Computed values

PBEsol run on monoclinic LaLuSe3 (space group C2/m) finished: electron effective mass m* = 0.36 m0
revPBE run on NiS3Sb, nanosheet finished: calculated Eg (direct) = 0.451 eV
PET-OMat-S+D3(BJ) (machine-learned potential) run on trigonal Be2BiI (space group P3m1) finished: min. optical phonon freq. at Γ (imag. as negative) = 36.94 cm^-1
r²SCAN run on orthorhombic MoS9W2 (space group Cmmm), at 2 gigapascals finished: electronic DOS in a window of about ±0.4 eV centered on the Fermi energy = 0.547 states/eV per atom
PBE+U run on monoclinic CsO6Se2V (space group Cc) finished: V/N = 19 Å³/atom
LDA+U run on orthorhombic CoF4Ni (space group Cmmm), (001) biaxial strain, ε = +2.4% (remark: doubtful: the cell isn't fully relaxed) finished: max. atomic spin moment ms = 2.691 μB, strain-induced change in total energy = -78.53 meV atom⁻¹, half-trace of the in-plane stress tensor (compression negative) = 2.027 GPa
PBE run on PrMn4Co8 (space group I4/mmm) finished: lattice constant a = 8.452 Å, c-axis length = 4.548 Å
PBE run on Sc2GaAlO6 (space group Cm), at 7.5 GPa finished: calculated Eg (direct) = 4.165 eV
PW91 run on CrB-type BNi finished: calculated energy band gap = 0.0 eV [measured: band gap = 0 eV (metallic, no gap)]
PBE run on hexagonal Al9SnV3 (space group P63/mmc) finished: lattice constant a = 7.785 Å, c-axis length = 8.261 Å
SevenNet-l3i5+D3(BJ) (machine-learned potential) run on trigonal F6HfLi2 (space group P-31m) finished: V/N = 11 Å³/atom [measured: volume = 11.06 Å³/atom (293 K, diffraction)]
PET-OMAD-S (machine-learned potential) run on trigonal Pb2SeTe2Zn (space group P3m1), at 3 gigapascals finished: elastic stiffness constant C44 = 32.62 GPa, ν (Hill average) = 0.365, isotropic aggregate VP = 3.181 km s⁻¹, polycrystalline transverse sound velocity = 1.465 km s⁻¹, elastic-constant Debye temperature TD = 165.1 K
HSE06@PBE run on PPbTe3, nanosheet finished: calculated Eg (direct) = 1.621 eV
PET-MAD-S 1.6 (machine-learned potential) run on MoSi2-type Ni2Ta (remark: without LO-TO splitting) finished: highest-frequency Γ mode without LO–TO splitting = 268 cm^-1
PBE run on NiAs-type CrTe (space group P63/mmc) (remark: not the ground state) finished: net magnetic moment μ = 0.0 μB/atom [measured: saturation moment per atom = 1.25 μB (0 K)]
HSE06@PBE run on orthorhombic BaF4Zn (space group Cmc21) finished: calculated energy band gap = 7.1 eV